[HSE06] RuSn2 (space group I4/mcm): density of states within about 0.4 eV of the Fermi level = 0.444 states/eV per atom
[GAM] Ni2In3 (space group P-3m1), Cu substituting for In (11-fold site), 1 in 18 (remark: doubtful: the average over energy may be far from the value at the Fermi level itself, and can even change the other way): density of states within about 0.4 eV of the Fermi level = 0.385 states/eV per atom
[PET-MAD-S 1.6 (machine-learned potential)] Ge2SiSn (space group Pm), point defect Sn_Ge[0] (next to 3 Ge and 1 Sn), 32-atom cell, from the pure elements: formation energy = 0.06 eV
[EAM (force field)] AlNi3 (100) (space group Pmmn), 8.1 Å film: surface energy = 1.48 J/m²
[PET-OMat-S (machine-learned potential)] GeNbPt (space group Pnma): volume = 16.3 Å³ per atom
[PBEsol] Ni3Si8Ti (space group C2/m), point defect Sb_Si (site 2 of 4), 1 in 24: substitution energy = 1.88 eV
[r2SCAN] La2Pd3AlSi4 (space group P-4m2), neutral La-on-Pd antisite (5-fold site), 30-atom cell: mean outward shift of the defect site's first shell of neighbours = 0.432 Å, largest shift of a host atom = 0.550 Å
[SevenNet-l3i5 (machine-learned potential)] BaCuGa4Pt2 (space group R-3m), point defect Pt_Ga[0] (10-fold site), 32-atom cell, from the pure elements: formation energy = -0.18 eV
[CHGNet 0.3.0 (machine-learned potential)] O6Ti2V (space group Pnnm): lowest optical phonon at the zone centre (negative if imaginary) = -39.00 cm⁻¹
[r2SCAN] GaO4Ta (space group I4_1md), point defect Nb_Ta, 1 in 8: computed widest gap near the Fermi level = 2.814 eV, computed gap between filled and empty levels = 2.814 eV; vs lab value: undoped GaO4Ta (P2/c): band gap 4.61 eV (powder, diffuse reflectance)
[PBEsol] Mg3Rh2RuSn3 (10-10) (space group P-62m), 6.5 Å film: density of states within about 0.2 eV of the Fermi level = 0.596 states/eV per atom
[PBEsol] CuBS2 (space group I-42d), Pb substituting for Cu, 10% Pb: computed widest gap near the Fermi level = 1.141 eV, computed gap between filled and empty levels = 0.000 eV; vs lab value: undoped CuBS2 (I-42d): band gap 3.61 eV (powder, UV-Vis diffuse reflectance)
[PBEsol] AgAu4Cu2 (space group Pbam), point defect Li_Au (12-fold site), 1 in 16: substitution energy = -0.93 eV
[HSE06] Al3Co (10-10) (space group P-3m1), 14.6 Å film: magnetic moment = 0.27 μB per atom
[PBEsol] AgF6GaRb (100) (space group C2), 11.5 Å film: electron affinity = 7.11 eV
[HSE06] BeTe2Zn (010) (space group Cm), 4.1 Å film: electron affinity = 2.61 eV